Simulation summary

Compound  Symmetry  System  Functional  Remark  Theoretical band gap [eV]  experiment
open-framework Si (Si24)  -  -  HSE06@PBE  -  1.06  band gap = 1.29 eV (powder, optical absorption edge)
GeS<sub>2</sub>  -  two-dimensional (2D) nanosheet  HSE06  -  2.54  -
trigonal Mg<sub>2</sub>Cd<sub>4</sub>Se<sub>3</sub>Te<sub>3</sub>  P3m1, #156  -2.4% strain applied along the [11-20] axis  HSE06  -  1.24  -
monoclinic K<sub>3</sub>TaNb<sub>2</sub>O<sub>9</sub>  Cm, #8  (100) in-plane biaxial strain of -2%  PBEsol  -  1.95  -
trigonal ordered Mg<sub>0.25</sub>Cd<sub>0.25</sub>Zn<sub>0.5</sub>S  P3m1, #156  -2% strain applied along the [0001] axis  PBEsol  -  1.53  -
PdIn2  R3m  on the lattice of AuIn2  PBEsol  -  0.00  -
rhombohedral K<sub>4</sub>MnPtF<sub>12</sub>  R-3m, #166  -  PBE+U  -  1.99  -
cubic GeC<sub>7</sub>  P-43m, #215  -  LAK  -  2.96  -
orthorhombic Ga<sub>2</sub>BAs<sub>3</sub>  Imm2, #44  -  GW (G₀W₀@PBE)  -  0.98  -
CsP4F13  I-4  on the lattice of CsAs4F13  PBEsol  doubtful  4.55  -
tetragonal TaIrAl<sub>2</sub>  I-4m2, #119  -2.4% strain applied along the [110] axis  PBE  -  0.00  -
tetragonal Hf<sub>2</sub>Zr<sub>4</sub>Ni<sub>3</sub>Pt<sub>3</sub>Ge<sub>6</sub>  P-4m2, #115  -  r2SCAN+SOC  -  0.42  -
orthorhombic HfWO<sub>5</sub>  Pmc2<sub>1</sub>, #26  with the lattice vectors of TiWO<sub>5</sub>  HSEsol  -  4.22  -
ZrTaV2Si4  Pmmm  -  PBEsol  -  0.00  -
tetragonal PtAu  P4/mmm, #123  +1% equibiaxial strain in (110), other strain components zero  r2SCAN+rVV10  -  0.00  unstrained Au0.5Pt0.5 (alloy): band gap = 0 eV (metallic, no gap)
chalcopyrite AgAlSe<sub>2</sub>  -  (100) in-plane biaxial strain of -3%  PBE0@PBE  -  2.84  unstrained AgAlSe2 (I-42d): band gap = 2.55 eV